| Compound | Symmetry | System | experiment | Method | Remark | Result |
|---|---|---|---|---|---|---|
| W2ZnO4 | Fd-3m | (111) biaxial strain, ε = -1.5% | - | r2SCAN | without LO-TO splitting | highest optical phonon frequency at Γ 758 cm^-1 |
| HfNbCS | P-6m2 | - | - | r²SCAN+SOC | - | formation energy from the elements -1.26 eV per atom |
| LaIrPt | Imma | - | - | MACE-MPA-0 (machine-learned potential) | - | modulus of rigidity (Hill average) 40.83 GPa; VRH Young's modulus 112.7 GPa; Hill-averaged Poisson ratio 0.380; isotropic aggregate VP 3.786 km/s; vt (polycrystal) 1.667 km/s; Debye temperature from elastic constants 207.0 K |
| Mg2BeSTe2 | Imm2 | - | - | HSE06 | - | mean atomic volume 25.9 Å^3/atom |
| ScAlPAs | R3m | +0.5% biaxial strain in the (11-20) plane | - | MS-B86bl | - | ΔE vs. the undeformed cell 0.321 meV atom⁻¹; mean in-plane stress (negative in compression) 0.554 GPa |
| Lu2O2HF | R3m | - | - | HSE06 | - | maximum zone-centre phonon frequency ω_max of the modelled cell 1048 cm^-1; E_mix (ref. LuOH and LuOF, both R-3m) 13.54 meV atom⁻¹ |
| Mg5Cd3C4 | P-43m | - | - | HISS | - | mean atomic volume 14.1 Å^3/atom |
| Ga4SiO8 | C2/m | (001) biaxial strain, ε = +1.5% | - | PET-OMAD-S (machine-learned potential) | - | mean atomic volume 10.8 Å^3/atom |
| TaZr2Mo5 | I4/mmm | - | - | PET-OMAD-S (machine-learned potential) | without LO-TO splitting | highest optical phonon frequency at Γ 232 cm^-1 |
| CdAgGaSe2S | P1 | - | - | HSE06 | - | theoretical VBM–CBM gap 1.12 eV |
| rhombohedral BiFeO3 | R3c | - | volume 12.36 Å³/atom (296 K, diffraction) | MACE-MPA-0 (machine-learned potential) | - | mean atomic volume 13.1 Å^3/atom |
| Ga2SeTe2 | Cc | -0.5% biaxial strain in the (010) plane | unstrained Ga2SeTe2 (defect zincblende, vacancies without long-range order, F-43m): band gap 1.27 eV (optical transmission and reflectance) | sX-LDA | - | theoretical direct band gap 1.673 eV |
| Al2Tl2SSe3 | P3m1 | (0001) biaxial strain, ε = -2% | - | evGW0@r²SCAN | - | theoretical direct band gap 1.705 eV |
| Li2SnF6 | P-31m | - | - | PBEsol | without LO-TO splitting | highest optical phonon frequency at Γ 550 cm^-1 |
| CaPdZnGa | R3m | - | - | LDA | - | mean density of states in a window of roughly ±0.2 eV centred on EF 0.507 states/eV per atom; average Fermi velocity 6.031 10⁵ m/s |
| FrBa2F5 | I4/mmm | - | - | r2SCAN | - | volumetric mass density 5.438 g cm⁻³; average nearest-neighbor distance 2.618 Å; length of lattice vector a 5.014 Å; cell parameter along the c axis 14.40 Å; average of the 5 shortest interatomic distances from the Ba site 2.524 Å |
| V4GaC2P | P-6m2 | - | - | r2SCAN | - | formation energy from the elements -0.72 eV per atom |
| Ca2V2O7 | P-1 | (001) biaxial strain, ε = +2% | unstrained Ca2V2O7 (P-1): band gap 2.67 eV (powder, UV-visible absorption edge) | HSE06 | - | theoretical VBM–CBM gap 4.46 eV |
| SrIn2I4 | C2/m | (010) biaxial strain, ε = -0.8% | - | r²SCAN+rVV10 | - | theoretical VBM–CBM gap 2.41 eV |
| K3NaN4Cl2 | Cm | - | - | r2SCAN | - | length of lattice vector a 14.56 Å; unit-cell edge length b 4.102 Å; cell parameter along the c axis 7.312 Å; volumetric mass density 2.041 g cm⁻³; average nearest-neighbor distance 2.104 Å; interaxial angle β in the conventional cell 95.38 degrees |
| SrCa2O3 | P-3m1 | P = 4 GPa | - | PBEsol | - | theoretical VBM–CBM gap 3.25 eV |
| Ti2Ir3Al | P4/mmm | - | - | HISS | - | frequency of the lowest Γ-point optical mode (negative values denote imaginary frequencies) 47.08 cm^-1 |
| K2LaYO4 | P2/m | [010]–[001] shear strain: +3.38% | - | DD-RSH-CAM | doubtful: differences from other cells or methods may come from unequal k-meshes, smearings or other settings | theoretical VBM–CBM gap 6.84 eV |
| InAlN2 | P3m1 | +1.5% uniaxial strain along [0001] | - | PBEsol+D3(BJ) | - | harmonic mean of the directional hole effective masses 0.368 m_0 |